Calculated properties

GGA-PBEsol predicts that the (112̄0) surface of tungsten monophosphide (WP) (P6̄m2, hexagonal) (thickness t = 8.0 Å) has a mean distance to the nearest neighbour of 2.413 Å, a distance between the film's outermost nuclei of 6.791 Å and a shortest distance between two atoms of 2.375 Å.
LDA gives HfGeO4 (Cmmm) a calculated band gap of 1.6 eV.
r²SCAN gives the point defect Ta_Te in Na₂Cu₂TeO₆ (C2/m, monoclinic) (1-in-4 replacement) (remark: doubtful: it includes the strain energy of another functional's geometry) a substitution energy of -5.4 eV.
r²SCAN predicts that a (100)-oriented Te₈Se surface (C2, monoclinic) (thickness t = 14.8 Å) has an ionization potential of 4.8 eV.
r²SCAN gives ZrAsPS₆ (Pm, monoclinic) a volume of 26 Å³ per atom.
GGA-PBE gives NiCoIrSi₆ (Imm2, orthorhombic) a density of states within about 0.4 eV of the Fermi level of 0.255 states/eV per atom.
GGA-PBE predicts that a (010)-oriented LuScAlN₃ surface (Imm2, orthorhombic) (thickness t = 6.8 Å) has an electron affinity of 2.9 eV.
LDA gives a nanosheet of r-boron nitride (5 monolayers) a hole mass (harmonic mean over directions) of 1.094 m_e.
MACE-MPA-0 (machine-learned potential) gives CsYCdN₂ (P222, orthorhombic) an energy of formation of -0.2 eV per atom.
PET-OMat-S (machine-learned potential) predicts that Mg₃ZnSn₂Ge₂N₈ (P1, triclinic) has a volume of 13 Å³ per atom.
r²SCAN predicts that vanadium at the Mo position in ReMoO₆ (P4mm, tetragonal) (1-in-4 replacement) (remark: doubtful) has a substitution energy of -0.6 eV.
SevenNet-0 (machine-learned potential) gives Li₄RhH₄ (I4/m, tetragonal) (remark: doubtful: it relaxed to a cell whose proportions differ from the given one's by over 8%) an energy of formation of -0.5 eV per atom.
LDA predicts that a nanosheet of stannous telluride (SnTe) (R3̄m, rhombohedral) (3 monolayers) has an ionization potential of 4.3 eV.
LDA gives the point defect V_Se× in Tl₂Ga₂SeTe₃ (Fmm2, orthorhombic) (simulation box of 32 atoms) a calculated gap between filled and empty levels of 0.086 eV.
GGA-PBE predicts that BaZrAl4Si4 (P2/m) (remark: doubtful: the k-mesh, or the interpolation on it, may be too coarse) has a density of states within about 0.4 eV of the Fermi level of 0.366 states/eV per atom.
GGA-PBE gives Mg₄Zn₃O₇ (R3̄m, rhombohedral) an energy of formation of -2.1 eV per atom.
HSE06@PBE predicts that the point defect As_S (site 1 of 4) in Ba₂SnS₄ (P2₁/c, monoclinic) (1-in-16 replacement) has a calculated gap between filled and empty levels of 1.343 eV, a net spin moment of the cell of 1 μB and a largest spin moment on one atom of 0.261 μB.
GGA-PBE predicts that a (110)-oriented zinc-blende indium monophosphide surface (thickness t = 4.2 Å) has an electron affinity of 3.6 eV. In the lab, it shows an electron affinity of 4.4 eV ((110) face, derived from the photoelectric threshold).
optB88-vdW predicts that a (010)-oriented Ti₂HfCN₂ surface (Imm2, orthorhombic) (thickness t = 4.3 Å) has a density of states within about 0.2 eV of the Fermi level of 0.492 states/eV per atom.
GGA-PBEsol gives a (112̄0)-oriented ordered Mg₀.₅Zn₀.₅O surface (R3̄m, rhombohedral) (thickness t = 9.0 Å) a surface energy of 1.9 J/m².
GGA-PBE predicts that a (110)-oriented Ta₂NbRu₃ surface (P4/mmm, tetragonal) (thickness t = 8.7 Å) has a mean distance to the nearest neighbour of 2.638 Å, a distance between the film's outermost nuclei of 6.806 Å and a shortest distance between two atoms of 2.547 Å.
AM05 predicts that a (100)-oriented CoCu surface (C2/m, monoclinic) (thickness t = 4.0 Å) has a calculated band gap of 0.0 eV.
HSE03 gives willemite-II trisilicon tetranitride a calculated widest gap near the Fermi level of 5.194 eV and a calculated gap between filled and empty levels of 5.194 eV. When Si3N4 (amorphous) is measured, the band gap is 5.0 eV (approximate value).
PBE+D3 gives a (112̄0)-oriented CdHgSSe surface (R3m, rhombohedral) (thickness t = 8.4 Å) an ionization potential of 5.5 eV.